DFT results

Task: estimate the DFT (PBE) result for Al$_{4}$PAsSb$_{2}$ (Pm, no. 6).
Answer: hole eff. mass (directional harmonic avg.) 0.330 m_0

Q: What does DFT (r2SCAN) give for rocksalt stannous telluride?
A: The isotropic aggregate V$_{P}$ is 3.681 km/s, the transverse wave speed c$_{T}$ in a polycrystalline solid is 2.213 km/s and the θ$_{D}$^el is 228.7 K.
In the lab, SnTe (Fm-3m) shows a longitudinal speed of sound of 3250 m/s (ultrasonic pulse echo), a transverse speed of sound of 1838 m/s, or 1.838 km/s and a Debye temperature of 184 K (from elastic constants, ultrasonic pulse echo).

Task: estimate the DFT (PBEsol) result for ZnCdGa4O8 (F-43m).
Answer: unit cell dimension a 8.503 Å, calculated density 6.317 g/cm3, average nearest-neighbor distance 2.005 Å, min. Zn–1NN distance 2.016 Å and maximum first-shell bond length around zinc 2.016 Å

Q: What does DFT (PBE) give for Ti$_{3}$CaBa$_{2}$O$_{9}$ (Amm2, no. 38)?
A: The unit cell dimension a is 3.938 Å, the unit cell dimension b is 5.702 Å, the length of lattice vector c is 17.27 Å, the calculated density is 5.156 g/cm3, the average nearest-neighbor distance is 2.039 Å and the min. O–1NN distance is 1.833 Å.

Task: estimate the DFT (PBE) result for fcc titanium ((110) in-plane biaxial strain of -3%).
Answer: mean atomic volume 17 Å³ per atom
Measurements on unstrained Ti (P63/mmc) find a volume of 17.66 Å³/atom (diffraction).

Task: estimate the DFT (PBE) result for GaW$_{3}$N (Pm$\bar{3}$m, no. 221) (-3.6% strain applied along the [001] axis).
Answer: density of states within about 0.2 eV of the Fermi energy 0.446 states/eV per atom

Q: What does r2SCAN+rVV10 give for MoW$_{6}$ (Fmmm, no. 69) (+1.5% strain applied along the [010] axis)?
A: The mean atomic volume is 16 Å³ per atom.

Q: What does DFT (r2SCAN) give for silicon(IV) oxide (Pccn, no. 56) ((100) in-plane biaxial strain of +3%)?
A: The unit cell dimension a is 4.587 Å, the unit cell dimension b is 8.307 Å, the length of lattice vector c is 8.846 Å, the calculated density is 2.368 g/cm3, the average nearest-neighbor distance is 1.622 Å and the min. Si–1NN distance is 1.620 Å.
Measurements on unstrained SiO2 (hexagonal) find a density of 2650 kg/m³ (298 K).

Task: estimate the DFT (PBEsol) result for Al$_{2}$LuLaO$_{6}$ (Imm2, no. 44) ((100) in-plane biaxial strain of -1%) (remark: doubtful).
Answer: hole eff. mass (directional harmonic avg.) 1.051 m_0

Task: estimate the DFT (PBE) result for WTeO$_{6}$ (P4/mmm, no. 123).
Answer: calculated bandgap energy 0.0 eV

Task: estimate the r2SCAN+D3(BJ) result for bismuth sesquioxide (Fd$\bar{3}$m, no. 227).
Answer: hole eff. mass (directional harmonic avg.) 3.237 m_0

Task: estimate the MACE-MPA-0 (machine-learned potential) result for CuPd$_{3}$ (I4/mmm, no. 139).
Answer: mean atomic volume 15 Å³ per atom

Q: What does PBE+U give for Co2GaO3F (Pnma)?
A: The mean atomic volume is 12 Å³ per atom.

Task: estimate the DFT (r2SCAN) result for NiAs-type magnesium telluride.
Answer: calculated bandgap energy 1.4 eV
In experiments on MgTe (phase not stated), the band gap is 3.49 eV.

Q: What does GLLB-SC give for TiSiC$_{2}$ (R3m, no. 160) (remark: doubtful)?
A: The hole eff. mass (directional harmonic avg.) is 1.425 m_0.

Q: What does AM05 give for Al$_{3}$CuCoRu (Amm2, no. 38) (+2.4% strain applied along the [100] axis)?
A: The total magnetic moment per atom is 0.1 μB/atom.

Q: What does DFT (PBE) give for a two-dimensional crystal of gallium monosulfide (uniaxial strain ε$_{yy}$ = -0.5%, y in-plane and ⊥ shortest lattice vector)?
A: The lowest optical phonon frequency at Γ (imaginary shown as negative) is 67.62 1/cm.

Task: estimate the MACE-MPA-0 (machine-learned potential) result for SnO2 (P3121).
Answer: mean atomic volume 19 Å³ per atom
When SnO2 (P42/mnm) is measured, the volume is 11.97 Å³/atom (diffraction).

Task: estimate the LAK result for V$_{2}$Nb$_{3}$Ta$_{3}$N$_{8}$ (P3m1, no. 156).
Answer: density of states within about 0.4 eV of the Fermi energy 0.084 states/eV per atom

Task: estimate the DFT (PBE) result for BaPb2Ti3O9 (Cmmm) (remark: doubtful).
Answer: conduction-band effective mass 0.65 m_0

Task: estimate the DFT (PBE) result for Zn$_{2}$STe (P3m1, no. 156) (P = 1.5 GPa).
Answer: calculated bandgap energy 0.3 eV
In experiments on ZnS0.5Te0.5 (alloy) at ambient pressure, the band gap is 2.36 eV.

Task: estimate the hybrid DFT (HSE06) result for SnSi$_{5}$Ge$_{6}$ (Pmm2, no. 25) (-1.5% strain applied along the [100] axis) (remark: doubtful: the step to a band edge, which was taken from another method's bands, may not hold here).
Answer: calculated minimum direct band gap 0.747 eV

Task: estimate the DFT (r2SCAN) result for TaSiC2 (P3m1) (-1.5% biaxial strain in the (0001) plane).
Answer: density of states within about 0.2 eV of the Fermi energy 0.206 states/eV per atom

Task: estimate the DFT (PBE) result for Ag$_{3}$Nb (Pm$\bar{3}$m, no. 221) (cell parameters taken from VAg$_{3}$).
Answer: average nearest-neighbor distance 2.920 Å and mean distance d$_{avg}$ of the 12 nearest atoms from the Nb site 2.920 Å